C4H8ClCuOS (P21/c): calculated and measured properties

Volume
- calculated, r2SCAN+rVV10: 9.91 Å³/atom
- experiment: 10.68 Å³/atom (293 K, diffraction)